Simulation summary

## distorted trirutile CrTa₂O₆
r2SCAN+U results
shear modulus: 82 GPa
Young's modulus: 213 GPa

## Pa₂Os in I4/mcm
the RPA on formation and cohesion (on r2SCAN's orbitals) results
formation energy by the RPA: -0.37 eV per atom

## 2H-tin disulfide in P-3m1, temperature: 300
Boltzmann equation in the hybrid HSE06+D3 results
mean lattice thermal conductivity at 300 K by the Boltzmann equation in HSE06: 12.06 W/(m K)
lattice thermal conductivity in its worst direction at 300 K by the Boltzmann equation in HSE06: 3.243 W/(m K)
ratio of the best direction's lattice thermal conductivity to the worst's at 300 K by the Boltzmann equation in HSE06: 5.08
mean width of the phonons, as a share of their frequency, at 300 K by the Boltzmann equation in HSE06: 1.86 %
share of the lattice thermal conductivity that is tunnelling between modes at 300 K by the Boltzmann equation in HSE06: 0.85 %
experiment: SnS2 (P-3m1): thermal conductivity = 3.45 W/(m K) (nanostructure, 16 nm, in the basal plane, 295 K, microfabricated thermoelectric measurement platform)

## Fe₃Co₄ (105) in I4/mmm
r²SCAN results
work function: 4.57 eV